First-principles data

Q: What does hybrid DFT (HSE06) give for rhombohedral Fe2Ni7Si3O16 (space group R3m)?
A: The theoretical least direct gap is 3.03 eV.

Task: estimate the hybrid DFT (HSE06) result for orthorhombic terbium orthochromite (space group Pnma) (remark: 4f levels left out).
Answer: theoretical least direct gap 4.50 eV and theoretical band gap with spin-orbit coupling 4.39 eV
In experiments on it, the band gap is 3.27 eV (powder, UV-Vis diffuse reflectance).

Task: estimate the HSE06+D3 result for orthorhombic SbC2N2F5 (space group Cmcm).
Answer: theoretical least direct gap 6.58 eV, density 2.68 g/cm³ and energy above competing phases 378 meV/atom

Q: What does r2SCAN+U give for orthorhombic NiY2SrO5 (space group P212121)?
A: The theoretical least direct gap is 3.50 eV.

Task: estimate the hybrid DFT (HSE06) result for AlN (space group F-43m).
Answer: theoretical least direct gap 5.58 eV
As measured, AlN (F-43m) has a smallest direct gap of 5.93 eV (film, spectroscopic ellipsometry).

Task: estimate the hybrid DFT (HSE06) result for pyrite rhenium dinitride.
Answer: theoretical least direct gap 1.67 eV

Q: What does hybrid DFT (HSE06) give for trigonal Si2CNF (space group P3m1)?
A: The theoretical least direct gap is 5.08 eV.

Q: What does r2SCAN+rVV10 give for Ge2TeS6 (space group C2)?
A: The theoretical least direct gap is 1.77 eV.

Task: estimate the hybrid DFT (HSE06) result for trigonal K3NaSeSCO3 (space group P31m).
Answer: theoretical least direct gap 2.89 eV and theoretical band gap with spin-orbit coupling 2.80 eV

Q: What does hybrid DFT (HSE06) give for trigonal TaSnLuBa3O9 (space group P3m1)?
A: The theoretical least direct gap is 5.57 eV, the theoretical band gap with spin-orbit coupling is 5.36 eV, the density is 7.86 g/cm³ and the energy above competing phases is 3 meV/atom.

Task: estimate the DFT (r2SCAN) result for monoclinic In3O5 (space group P21/c).
Answer: theoretical least direct gap 0.77 eV

Task: estimate the hybrid DFT (HSE06) result for RbRaAs (space group F-43m).
Answer: theoretical least direct gap 1.81 eV

Task: estimate the hybrid DFT (HSE06) result for tetragonal CdHgSi2P4 (space group I-4).
Answer: theoretical least direct gap 2.02 eV, density 4.84 g/cm³ and energy above competing phases 0 meV/atom

Q: What does hybrid DFT (HSE06) give for monoclinic Mo5O14Cl2 (space group Cm)?
A: The theoretical least direct gap is 2.77 eV.

Q: What does r2SCANh give for triclinic NiCuF7 (space group P-1)?
A: The theoretical least direct gap is 1.52 eV, the density is 3.84 g/cm³ and the energy above competing phases is 88 meV/atom.

Q: What does DFT (r2SCAN) give for orthorhombic MnCoNaRbSe3 (space group Pccn)?
A: The theoretical least direct gap is 1.08 eV.

Task: estimate the r2SCAN+U result for Y15Fe4ScTa4O40 (space group Pm).
Answer: theoretical least direct gap 1.78 eV

Q: What does DFT (r2SCAN) give for monoclinic BaSeO6S (space group P21)?
A: The theoretical least direct gap is 3.50 eV.

Task: estimate the r2SCAN+U result for orthorhombic V3O4 (space group Fmmm).
Answer: theoretical least direct gap 0.30 eV

Q: What does hybrid DFT (HSE06) give for cubic PbCsBSe3 (space group P213)?
A: The theoretical least direct gap is 3.01 eV and the theoretical band gap with spin-orbit coupling is 2.57 eV.

Q: What does r2SCAN+rVV10 give for triclinic GeSe3S (space group P1)?
A: The theoretical least direct gap is 0.81 eV.

Task: estimate the DFT (r2SCAN) result for triclinic LiBe3O7BC (space group P1).
Answer: theoretical least direct gap 5.20 eV

Q: What does DFT (r2SCAN) give for AgAl3O5 (space group P-3m1)?
A: The theoretical least direct gap is 2.19 eV.

Q: What does r2SCAN+U give for orthorhombic Fe2CaO3 (space group Pmmn)?
A: The theoretical least direct gap is 2.23 eV.